Calculated properties

## 2H-MoTe2 in P63/mmc
DFT (LDA) results
calculated min. direct gap: 1.005 eV
experiment: smallest direct gap = 1.03 eV (room-temperature photoluminescence)

## GeSi3O8 in P312, P312 order with 50% unlike pairs
SevenNet-0+D3(BJ) (machine-learned potential) results
relative energy E_rel (reference: P3 ordering): 0.099 meV atom⁻¹